AsBIn3P3 (P3m1) by LDA → V/N 22.3 Å3/atom
In3Ga4AlAs8 (Pm) by LDA → V/N 24.2 Å3/atom
AuNiSn8 (C222) by GGA-PBEsol → V/N 23.5 Å3/atom
C4H6Cl10Ge4 (P-1), -1% strain applied along the [010] axis by HSE06+D3 → V/N 20.5 Å3/atom
ZnIn2Se4 (zinc indium selenide) (R3m), (0001) plane strained biaxially by +2% by vdW-DF2 → V/N 30.9 Å3/atom [measured: unstrained ZnIn2Se4 (I-4): volume 26.60 Å³/atom (diffraction)]
PI5 (phosphorus pentaiodide) (P4/nmm), P = 8 GPa by rev-vdW-DF2 → V/N 30.8 Å3/atom
La2MoO6 (I-42m), P = 6 GPa by r²SCAN → V/N 15.7 Å3/atom [measured: La2MoO6 (I-42m) at ambient pressure: volume 14.85 Å³/atom (diffraction)]
ordered In0.5Ga0.5As (P3m1) by HSE → V/N 25.7 Å3/atom
TlZr5 (Cmmm), (010) plane strained biaxially by +2.4% by r²SCAN → V/N 23.2 Å3/atom
CuNi4Pt3 (Pmm2) by GGA-PBEsol → V/N 12.4 Å3/atom
Al3O6Sc (R-3) by LAK → V/N 9.8 Å3/atom
C6Ti2V3W (P-3m1) by PET-OMAD-S (machine-learned potential) → V/N 9.4 Å3/atom